Q: What does DFT (PBE) give for L12 Co3Ta (Pm-3m)?
A: The a-axis lattice constant is 3.640 Å, the mass per unit volume is 12.32 g/cc, the nearest-neighbor distance averaged over all atoms is 2.574 Å and the shortest nearest-neighbor distance is 2.574 Å.
As measured, Co3Ta (Pm-3m) has a = 3.647 Å (α, fcc) and a density of 12.25 g/cm³ (α, Cu3Au type, X-ray density, metastable phase, X-ray diffraction).

Q: What does DFT (PBEsol) give for the point defect Zr_W (site 1 of 4) in trigonal MoN3W2 (P3m1) (25% Zr)?
A: The DOS near EF (about ±0.4 eV) is 0.665 states/eV per atom.

Task: estimate the rev-vdW-DF2 result for 1T-hafnium disulfide.
Answer: calculated maximum gap around the Fermi energy 0.907 eV and calculated energy separation between the highest filled and lowest empty states 0.907 eV
As measured, HfS2 (P-3m1) has a band gap of 2.0 eV (indirect).

Q: What does hybrid DFT (HSE06) give for wurtzite aluminum phosphide(11-20) surface (P63mc) (7.8 Å film)?
A: The valence band maximum below the vacuum level is 6.35 eV.

Task: estimate the DFT (PBEsol) result for wurtzite zinc telluride(11-20) surface (4.3 Å film).
Answer: electron affinity (EA) 2.87 eV
Experimentally, ZnTe (zincblende, F-43m) has an electron affinity of 3.53 eV.

Task: estimate the DFT (LDA) result for orthorhombic Al2As5B2In4Sb3 (Amm2).
Answer: ΔE_mix vs. Pmm2 In2AlBSb4 and Pmm2 In2AlBAs4 1.507 meV atom⁻¹

Q: What does DFT (r2SCAN) give for the (11-20) surface of CdNiSe2 (R3m) (8.2 Å film)?
A: The net magnetization is 0.24 μ_B/atom.

Task: estimate the PBE+D3(BJ) result for a two-dimensional crystal of monoclinic ordered Bi2S1.5Te1.5 (Cm) (1 layer) (remark: doubtful).
Answer: valence band maximum below the vacuum level 5.33 eV

Task: estimate the DFT (r2SCAN) result for trigonal F6KRbZr (P-3m1).
Answer: mass per unit volume 3.708 g/cc, nearest-neighbor distance averaged over all atoms 2.193 Å, a-axis lattice constant 6.039 Å, length of lattice vector c 9.352 Å and K–neighbour distance averaged over the 12 closest atoms 2.991 Å

Q: What does RPBE+D3 give for the point defect V_O^{0} (next to 1 Ge and 2 Si) in orthorhombic GeO8Si2Sn (Cmm2) (24-atom cell)?
A: The calculated maximum gap around the Fermi energy is 2.199 eV and the calculated energy separation between the highest filled and lowest empty states is 2.199 eV.

Task: estimate the DFT (PBEsol) result for orthorhombic IrRu3 (Imm2).
Answer: mass per unit volume 15.24 g/cc, nearest-neighbor distance averaged over all atoms 2.642 Å, a-axis lattice constant 2.701 Å, unit-cell parameter b 8.547 Å, length of lattice vector c 4.677 Å and Ru–neighbour distance averaged over the 12 closest atoms 2.673 Å

Q: What does SevenNet-0+D3(BJ) (machine-learned potential) give for Sn3S2Se4 (Cm)?
A: The volume is 23.9 Å³ per atom.

Q: What does HSE06@PBE give for orthorhombic AlGaMgO4 (Imma)?
A: The calculated maximum gap around the Fermi energy is 5.697 eV and the calculated energy separation between the highest filled and lowest empty states is 5.697 eV.

Task: estimate the optB88-vdW result for O substituting for N (site 4 of 4) in YSc6N7 (R-3m) (14.3% O).
Answer: DOS near EF (about ±0.4 eV) 0.143 states/eV per atom

Task: estimate the DFT (LDA) result for the point defect W_Nb (next to 4 C and 1 N) in tetragonal CCr2NNb2 (P4mm) (1 in 8) (remark: doubtful: it includes the strain energy of another functional's geometry).
Answer: ΔE_sub 0.89 eV

Q: What does DFT (r2SCAN) give for orthorhombic MoSi6TaW (Fmm2) (remark: doubtful: the average over energy may be far from the value at the Fermi level itself, and can even change the other way)?
A: The DOS near EF (about ±0.4 eV) is 0.242 states/eV per atom.

Task: estimate the PBE+rVV10L result for ilmenite-type magnesium metagermanate(0001) surface (R-3) (18.3 Å film).
Answer: valence band maximum below the vacuum level 5.83 eV

Q: What does DFT (PBEsol) give for tetragonal CGeSi2 (P-4m2)?
A: The DOS near EF (about ±0.4 eV) is 0.175 states/eV per atom.

Q: What does hybrid DFT (HSE06) give for the point defect S_Br in rhombohedral potassium bromide (R-3m) (under -2.4% of biaxial strain in the (111) plane, 1 in 16)?
A: The calculated maximum gap around the Fermi energy is 2.799 eV, the calculated energy separation between the highest filled and lowest empty states is 1.958 eV, the total magnetization of the cell is 1 μ_B and the maximum site-projected spin moment is 0.509 μ_B.
Measurements on undoped KBr (phase not stated) find a band gap of 7.5 eV (50 K).

Task: estimate the DFT (PBEsol) result for the point defect Ge_Si in CsCl-type ruthenium monosilicide (1 in 16).
Answer: ΔE_sub 0.84 eV

Q: What does PET-MAD-S 1.6 (machine-learned potential) give for Mg2Sn (P-62m)?
A: The volume is 23.0 Å³ per atom.
Experimentally, Mg2Sn (Fm-3m) has a volume of 25.80 Å³/atom (diffraction).

Q: What does DFT (LDA) give for VPt3Se8 (P-3m1)?
A: The DOS near EF (about ±0.4 eV) is 0.391 states/eV per atom, the spin polarization ratio near the Fermi energy is 41.33 % and the maximum site-projected spin moment is 1.612 μ_B.

Task: estimate the WC result for cubic BaO6SrTiZr (F-43m).
Answer: volume 13.2 Å³ per atom

Task: estimate the r²SCAN+D3(BJ) result for a sheet of InGaSeTe (R3m) (2 layers).
Answer: cleavage energy 0.27 J/m2